HSE06 hybrid DFT predicts that ZrSnS4 (space group Pmn2_1) has a calculated widest DOS gap near the Fermi level E_F of 0.923 eV and a calculated occupied-unoccupied gap of 0.923 eV.
HSE06 hybrid DFT gives Hf3TiS8 (space group P2) a calculated widest DOS gap near the Fermi level E_F of 1.349 eV and a calculated occupied-unoccupied gap of 1.349 eV.
MGGAC gives WMo3Se8 (space group P-6m2) a calculated widest DOS gap near the Fermi level E_F of 1.022 eV and a calculated occupied-unoccupied gap of 1.022 eV.
HSE06 hybrid DFT predicts that a copper atom occupying a nickel lattice site (Cu_Ni) in monoclinic NiWO4 (1 out of 4) (remark: doubtful) has a calculated widest DOS gap near the Fermi level E_F of 2.377 eV, a calculated occupied-unoccupied gap of 2.377 eV, a net spin magnetic moment per cell of 5 μB and a max. atomic spin moment m_s of 1.708 μB. As measured, undoped NiWO4 (monoclinic wolframite, P2/c) has a band gap of 3.0 eV (powder, 300 K, optical absorption).
rVV10 gives HfZrSn2Se8 (space group P3m1) a calculated widest DOS gap near the Fermi level E_F of 0.243 eV and a calculated occupied-unoccupied gap of 0.243 eV.
r²SCAN0 gives a tellurium atom occupying a germanium lattice site (Te_Ge) in ilmenite-type ZnGeO3 (space group R-3) (1 out of 8) a calculated widest DOS gap near the Fermi level E_F of 3.465 eV and a calculated occupied-unoccupied gap of 3.465 eV.
r²SCAN+rVV10 predicts that a neutral strontium monovacancy (V_Sr) in SrB2MnO6 (space group R-3) (supercell of 40 atoms) has a calculated widest DOS gap near the Fermi level E_F of 2.204 eV and a calculated occupied-unoccupied gap of 0.000 eV.
r2SCAN meta-GGA predicts that a lead atom occupying a scandium lattice site (Pb_Sc) (site 2 of 4) in Sr3Sc4O9 (space group R3) (1 out of 8) has a calculated widest DOS gap near the Fermi level E_F of 1.870 eV and a calculated occupied-unoccupied gap of 0.061 eV.
HSEsol gives neutral antisite strontium on the barium sublattice (Sr_Ba) in BaSrSi (space group Pnma) (supercell of 24 atoms) a calculated widest DOS gap near the Fermi level E_F of 0.361 eV and a calculated occupied-unoccupied gap of 0.361 eV.
HSE06 hybrid DFT gives a chlorine atom occupying a sulfur lattice site (Cl_S) (site 2 of 3) in Pb8S7Se (space group Cmmm) (1 out of 14) a calculated widest DOS gap near the Fermi level E_F of 0.714 eV and a calculated occupied-unoccupied gap of 0.000 eV.
SCAN+rVV10 gives a neutral nickel monovacancy (V_Ni) in NiC2O4 (space group P2_1/c) (supercell of 28 atoms) (remark: not the ground state) a calculated widest DOS gap near the Fermi level E_F of 0.876 eV and a calculated occupied-unoccupied gap of 0.000 eV.
r²SCAN+D3(BJ)-ATM predicts that post-perovskite MgGeO3 (space group Cmcm) has a calculated widest DOS gap near the Fermi level E_F of 3.746 eV and a calculated occupied-unoccupied gap of 3.746 eV. Experimentally, MgGeO3 (Pbca) has an optical gap of 5.68 eV (polycrystal, 295 K, diffuse reflectance).
vdW-DF2 gives a mercury atom occupying a zinc lattice site (Hg_Zn) in wurtzite-stannite Cu2ZnSnS4 (1 out of 4) (remark: doubtful) a calculated widest DOS gap near the Fermi level E_F of 0.239 eV.
MS1 gives InGa2Al3Sb6 (space group Pm) a calculated widest DOS gap near the Fermi level E_F of 0.859 eV and a calculated occupied-unoccupied gap of 0.859 eV.
r2SCAN meta-GGA predicts that a fluorine atom occupying an oxygen lattice site (F_O) in La3YO6 (space group P-6m2) (1 out of 18) has a calculated widest DOS gap near the Fermi level E_F of 2.010 eV and a calculated occupied-unoccupied gap of 0.000 eV.
GGA-PBEsol predicts that a tellurium atom occupying a phosphorus lattice site (Te_P) (site 1 of 2) in Al3PAs2 (space group Pm) (1 out of 8) has a calculated widest DOS gap near the Fermi level E_F of 1.220 eV and a calculated occupied-unoccupied gap of 0.000 eV.
DFT-LDA predicts that the neutral niobium self-interstitial (Nb_i) in Nb3Ni5Sb5 (space group C2) (supercell of 26 atoms) has a calculated widest DOS gap near the Fermi level E_F of 0.435 eV and a calculated occupied-unoccupied gap of 0.000 eV.
HSE06 hybrid DFT gives In5Al2Sb7 (space group Imm2) a calculated widest DOS gap near the Fermi level E_F of 0.721 eV and a calculated occupied-unoccupied gap of 0.721 eV.
HSE06 hybrid DFT gives neutral antisite phosphorus on the arsenic sublattice (P_As) (site 2 of 7) in In8PAs7 (space group Pm) (supercell of 32 atoms) a calculated widest DOS gap near the Fermi level E_F of 0.534 eV and a calculated occupied-unoccupied gap of 0.534 eV.
DD-r²SCANH predicts that a lanthanum atom occupying a barium lattice site (La_Ba) in Ba2SrHf2O7 (space group I4/mmm) (1 out of 4) (remark: doubtful) has a calculated widest DOS gap near the Fermi level E_F of 4.633 eV, a net spin magnetic moment per cell of 0.000 μB and a max. atomic spin moment m_s of 0.041 μB.
GW (G₀W₀@HSE06) predicts that NiSnF6 (space group R-3) has a calculated widest DOS gap near the Fermi level E_F of 7.226 eV and a calculated occupied-unoccupied gap of 7.226 eV.
rev-vdW-DF2 predicts that neutral antisite selenium on the sulfur sublattice (Se_S) (3-fold site) in Mg3Pb3S4Se2 (space group C2) (supercell of 36 atoms) has a calculated widest DOS gap near the Fermi level E_F of 1.222 eV and a calculated occupied-unoccupied gap of 1.222 eV.
r2SCAN meta-GGA gives Sn substituting for Sb in Ca2ScSbO6 (space group P21/c) (1 in 4) a calculated widest DOS gap near the Fermi level E_F of 4.542 eV and a calculated occupied-unoccupied gap of 0.000 eV.
HSE06 hybrid DFT gives Sb substituting for V in Cs2VBr6 (space group Fm-3m) (1 in 4) (remark: doubtful) a calculated widest DOS gap near the Fermi level E_F of 0.742 eV.